DFT results

| crystal | symmetry | case | theory | remark | result | measured |
|---|---|---|---|---|---|---|
| rock-salt BaS | Fm-3m | - | PBE+D3 | of the electrons alone, at long wavelengths | index of refraction 2.20; birefringence magnitude 0.000 | refractive index = 2.155 (at 589 nm) |
| dwornikite (NiSO4·H2O) | - | - | r²SCAN+D3 | - | second-order elastic constant C33 105 GPa; second-order elastic constant C44 37.8 GPa; second-order elastic constant C66 19.3 GPa | - |
| Mn2O3 | Pbca | - | BEEF-vdW | - | lattice constant a 9.508 Å; cell parameter along the b axis 9.582 Å; c 9.518 Å | a = 9.408, b = 9.449, c = 9.374 Å (2 K, neutron powder diffraction, on the paper's own axes) |
| cubic perovskite potassium trifluorozincate | - | - | revPBE+D3 | of the electrons alone, at long wavelengths | index of refraction 1.53; birefringence magnitude 0.000 | refractive index = 1.53 (at 589 nm) |
| calcium iridate | #63 | - | optB86b-vdW | - | lattice constant a 3.185 Å; cell parameter along the b axis 9.737 Å; c 7.294 Å | a = 3.135, b = 9.876, c = 7.295 Å (2 K, diffraction, on the paper's own axes) |
| GeNa2S4Sr | #161 | - | GGA-PBEsol | - | cell volume per atom 22.9 Å³/atom | volume = 23.15 Å³/atom (296 K, diffraction) |
| tetragonal sodium thioantimonate | #114 | - | GGA-PBE | - | lattice constant a 7.228 Å; c 7.386 Å | a = 7.16, c = 7.291 Å (tetragonal, powder, structural analysis from earlier work) |
| monoclinic sodium nickelate | - | - | B3LYP | - | computed bandgap 2.37 eV | - |
| Ba5(BO3)3F | Pnma | - | revPBE | - | formation energy per atom -2.77 eV per atom | - |
| D03 triiron aluminide | - | - | revPBE+D3 | - | effective isotropic shear modulus μ 87.8 GPa; Young's modulus (isotropic average) 228 GPa; Poisson's ratio of a randomly oriented polycrystal 0.300; second-order elastic constant C11 235 GPa; second-order elastic constant C12 168 GPa; second-order elastic constant C13 168 GPa | Young's modulus = 140 GPa, C11 = 171 GPa (298 K), C12 = 130.61 GPa (DO3) |
| chalcopyrite CuGaTe2 | I-42d | - | LDA | - | second-order elastic constant C33 86.1 GPa; second-order elastic constant C44 38.7 GPa; second-order elastic constant C66 39.4 GPa | - |
| Ba2GdInTe5 (barium gadolinium indium telluride) | #36 | - | PBE+D3 | - | cell volume per atom 35.4 Å³/atom | volume = 35.32 Å³/atom (153 K, diffraction) |
| mercurous sulphate | #13 | - | MS2 | - | formation energy per atom -0.94 eV per atom | formation enthalpy = -175 kcal/mol (calorimetry) |
| magnesium tetraboride | #62 | structure relaxed at the r²SCAN level | RPA | - | cohesive energy E_coh 4.91 eV per atom | - |
| Fe3Al2Si4 (iron aluminum silicide) | #63 | - | BEEF-vdW | - | cell volume per atom 12.5 Å³/atom | volume = 12.81 Å³/atom (293 K, diffraction) |
| 1T-HfTe2 | P-3m1 | - | vdW-DF2 | - | lattice constant a 4.153 Å; c 7.072 Å | a = 3.95, c = 6.69 Å (1T) |
| rock-salt VN | Fm-3m | - | PET-OMATPES (a learned potential that was trained on r²SCAN), at its own relaxed structure and not DFT's | - | cell volume per atom 8.7 Å³/atom | volume = 8.77 Å³/atom (diffraction) |
| Rb4Ge(P2Se6)2 | Pca21 | - | r²SCAN | - | lattice constant a 14.485 Å; cell parameter along the b axis 7.455 Å; c 24.608 Å | a = 14.188, b = 7.357, c = 24.291 Å (293 K, diffraction, on the paper's own axes) |
| B2 CoTi | - | - | r²SCAN+rVV10 | - | formation energy per atom -0.41 eV per atom | formation enthalpy = -82.6 kJ/mol (298 K, direct synthesis calorimetry) |
| wolframite-type manganese molybdate | - | - | GGA-PBE | - | lattice constant a 4.732 Å; cell parameter along the b axis 5.773 Å; c 4.973 Å; unit-cell angle β 90.65 degrees | - |
| rhombohedral gallium trifluoride | - | - | GGA-PBEsol | - | lattice constant a 4.987 Å; c 13.119 Å | a = 5, c = 12.97 Å (VF3 type) |
| β-gallia | #12 | - | rVV10 | - | lattice constant a 12.475 Å; cell parameter along the b axis 3.101 Å; c 5.904 Å; unit-cell angle β 103.71 degrees | a = 12.2 Å (beta (monoclinic), 300 K, on the paper's own axes) |
| GaNTi2 MAX phase | - | - | optB86b-vdW | - | cell volume per atom 12.9 Å³/atom | - |
| Cs2Ge3MgSe8 | #19 | - | optB86b-vdW | - | cell volume per atom 30.8 Å³/atom | volume = 30.95 Å³/atom (293 K, diffraction) |
| uranium trisilicide | #221 | - | r²SCAN+rVV10 | - | lattice constant a 4.015 Å | a = 4.04 Å (Cu3Au type) |
| alpha-AlBO4Pb | - | - | revPBE | - | lattice constant a 7.332 Å; cell parameter along the b axis 5.868 Å; c 8.134 Å | a = 6.921, b = 5.713, c = 8.021 Å (diffraction, on the paper's own axes) |
| B1 table salt | - | - | LDA | - | longitudinal wave velocity vl 4.85 km/s; transverse sound velocity vt 2.74 km/s; Debye temperature θD 327 K | longitudinal speed of sound = 4.51 km/s (halite), transverse speed of sound = 2.58 km/s (298 K, isotropic medium value), Debye temperature = 280 K (calorimetric, Debye fit near T = 0.3 theta) |
| Ba3GeS5 | #62 | - | vdW-DF2 | - | cell volume per atom 30.1 Å³/atom | volume = 27.49 Å³/atom (296 K, diffraction) |
| chalcopyrite zinc silicon phosphide | - | - | PBE+D3 | - | formation energy per atom -0.32 eV per atom | formation enthalpy = -123.9 kJ/mol |
| chalcopyrite zinc silicon arsenide | - | - | PBE0 | of the electrons alone, at long wavelengths | index of refraction 3.17; birefringence magnitude 0.0207 | refractive index = 3.19 (chalcopyrite, at 10600 nm) |
| Tl2CdSnSe4 (thallium cadmium tin selenide) | #121 | - | PBE0 | - | computed lowest direct bandgap 1.88 eV | band gap = 1.39 eV (optical) |
| wolframite-type magnesium molybdate | #13 | - | GGA-PBEsol | - | optical dielectric constant 4.87 | - |